Simulation summary

- CsCl-type SiRu, neutral C_{i}, 32-atom cell: PBE (remark: doubtful) DOS near E_F (about ±0.4 eV) 0.277 states/eV per atom
- monoclinic In5Ga3P4Sb4 (Pm, No. 6): MACE-MPA-0 (machine-learned potential) longitudinal acoustic velocity (polycrystalline average) 4.099 km/s, polycrystalline transverse sound velocity 2.149 km/s, θ_D^el 233.4 K
- trigonal sulphur (S) (P3_121, No. 152), Se_{S}, 1 in 27: AM05 (remark: doubtful: it includes the strain energy of another functional's geometry) energy of substitution 0.2 eV
- Cd3Se2Te (P3m1), Sb substituting for Te, 1 in 4: r2SCAN (remark: doubtful: the moment doesn't fit the electron count, so bands are partly filled on this k-mesh) calculated HOMO-LUMO energy gap ΔE_HL 0.000 eV
- monoclinic AlInGa2Sb4 (Cm, No. 8): HSE06 (remark: doubtful: it includes the strain energy of another functional's geometry) mixing energy relative to InGaSb2 and AlGaSb2 in the Cm structure 2.173 meV/atom
- monoclinic SnSi11 (Cm, No. 8): PET-OMAD-S (machine-learned potential) K_0 82 GPa
- orthorhombic elemental gallium (Ga) (Cmce, No. 64), (010) face, 11.5 Å film: PET-OMat-S (machine-learned potential) γ_surf 0.7 J/m2; vs expt.: Ga (Cmce): mean surface energy = 0.77 J/m² (293 K)
- rhombohedral ScIn2Al2N5 (R3m, No. 160): PBEsol arithmetic mean of the Voigt and Reuss shear moduli 57.92 GPa, polycrystalline Young's modulus (Hill) 154.8 GPa, C11 259.2 GPa, C12 109.1 GPa
- orthorhombic W2GeSi3 (Amm2, No. 38), (010) face, 6.9 Å film: r2SCAN DOS near E_F (about ±0.2 eV) 0.574 states/eV per atom
- monoclinic Hf2TiSnS8 (P2/m, No. 10), nanosheet, 2 layers: revPBE conduction band minimum below the vacuum level 5.8 eV
- TaGe2Sb (R3m): PBEsol DOS near E_F (about ±0.2 eV) 0.545 states/eV per atom, avg. Fermi velocity v_F 3.870 10⁵ m/s
- orthorhombic TiTaSi4 (Amm2, No. 38), (010) face, 7.1 Å film: PBEsol DOS near E_F (about ±0.2 eV) 0.465 states/eV per atom
- trigonal WMoSSe3 (P3m1, No. 156), neutral Mo_{Se} (site 3 of 6), 36-atom cell: rev-vdW-DF2 mean outward relaxation of the nearest neighbours around the defect -0.145 angstrom, maximum host-atom displacement Δr_max 0.147 angstrom
- TiMoS2Se2 (P3m1), F substituting for S (next to 3 Mo), 1 in 8: PET-MAD-S 1.6 (machine-learned potential) (remark: doubtful: it includes the strain energy of another functional's geometry) energy of substitution -0.7 eV
- monoclinic zirconium trialuminide (ZrAl3) (C2/m, No. 12): PBEsol DOS near E_F (about ±0.4 eV) 0.261 states/eV per atom
- sylvite (muriate of potash), (001) face, 6.2 Å film: PBEsol valence band maximum below the vacuum level 6.3 eV; vs expt.: KCl (Fm-3m): ionisation energy = 8.6 eV (slow-electron absorption)
- Ga4Se3S (P3m1), neutral Se vacancy (site 3 of 3), 32-atom cell, from the pure elements: PET-MAD-S 1.6+D3(BJ) (machine-learned potential) E_f 3.3 eV
- cubic Li3SbTe4 (P-43m, No. 215), neutral Te_{Sb}, 32-atom cell: PBE+D3(BJ) total spin magnetic moment of the cell 0.999 μ_B, largest local magnetic moment (spin contribution) 0.245 μ_B
- monoclinic hafnium dioxide (P2_1/c, No. 14), (001) face, 5.3 Å film: PBEsol conduction band minimum below the vacuum level 2.9 eV; vs expt.: HfO2 (phase not stated): electron affinity = 2.7 eV
- hexagonal WSnSe4 (P-6m2, No. 187), Ta_{W}, 1 in 4: rev-vdW-DF2 energy of substitution -1.2 eV
- hafnium zirconate (HfZrO4), (010) thin film, about 10 Å thick (on the ordered crystal's own axes): LDA valence band maximum below the vacuum level 7.4 eV
- hexagonal Al5BN6 (P-62m, No. 189): r²SCAN+rVV10 calculated energy gap 2.8 eV
- rutile germanium oxide (P4_2/mnm, No. 136), Ti_{Ge}, 1 in 8: PBEsol energy of substitution -3.8 eV
- tetragonal Mo4FeCoB4 (P4/m, No. 83), Ga_{B}, 25% Ga: PBE lattice constant a 6.014 angstrom, c-axis lattice parameter 3.190 angstrom, mean shortest interatomic distance from the doping site 2.211 angstrom, atomic volume change ΔΩ/Ω_0 10.53 %
- rhombohedral MgZnO2 (R-3m, No. 166), (11-20) face, 6.0 Å film: PBE conduction band minimum below the vacuum level 3.5 eV
- orthorhombic tungsten telluride (WTe2) (Pmn2_1, No. 31), nanosheet, 1 layer: PBE+D3(BJ) ΔH_f 0.0 eV per atom
- monoclinic YAl3N4 (C2/m, No. 12), (100) face, 14.8 Å film: HSE06@PBE calculated smallest direct gap 2.213 eV
- tetragonal TaNbRu2 (P4/mmm, No. 123): PBEsol θ_D^el 353.0 K
- hexagonal TaNb3N4 (P-6m2, No. 187), C_{N} (next to 3 Nb and 3 Ta), 1 in 16: PBEsol DOS near E_F (about ±0.4 eV) 0.234 states/eV per atom
- Ta3Nb2Si3C2 (Imm2): PBEsol density 9.710 g/cm^3, mean distance to the closest neighbouring atom 2.328 angstrom, lattice constant a 3.138 angstrom, cell length b 4.849 angstrom, c-axis lattice parameter 18.81 angstrom, C–neighbour distance averaged over the 6 closest atoms 2.273 angstrom
- CrB-type CaSi (Cmcm): PBEsol lattice constant a 4.479 angstrom, cell length b 10.66 angstrom, c-axis lattice parameter 3.866 angstrom; vs expt.: a = 4.59, b = 10.795, c = 3.91 Å (diffraction, on the paper's own axes)
- monoclinic YScSi2O7 (C2, No. 5), neutral V_{Si}, 33-atom cell: r2SCAN (remark: doubtful: the run may have ended in a false, metastable or unconverged electronic or spin state) mean outward relaxation of the nearest neighbours around the defect 0.029 angstrom, maximum host-atom displacement Δr_max 0.678 angstrom